According to r²SCAN, BaAuAlSi2 [Imm2] has a mean atomic volume of 21.2 Å³ per atom.
According to r²SCAN, the manganese rhodium germanide MnRhGe [P-62m] has a mean atomic volume of 14.8 Å³ per atom. When MnRhGe (Ima2) is measured, the volume is 14.71 Å³/atom (diffraction).
At the r2SCAN+rVV10 level, the Cs-Zn-Bi compound CsZnBi [P6_3/mmc] shows a mean atomic volume of 38.2 Å³ per atom.
According to r²SCAN, the Sr-Zn compound SrZn [Pnma] has a mean atomic volume of 31.4 Å³ per atom.
According to r²SCAN, the lithium aluminum nitride Li3AlN2 [I-42d] has a mean atomic volume of 8.8 Å³ per atom. Experimentally, Li3AlN2 (Ia-3) has a volume of 8.87 Å³/atom (diffraction).
According to r²SCAN, Lu3Ir7B2 [R-3m] has a mean atomic volume of 15.3 Å³ per atom.
According to r²SCAN, Sr2AlSbO6 [P4/mmm] has a mean atomic volume of 11.8 Å³ per atom.
At the r2SCAN+rVV10 level, PBrCl8 [Cm] shows a mean atomic volume of 27.5 Å³ per atom.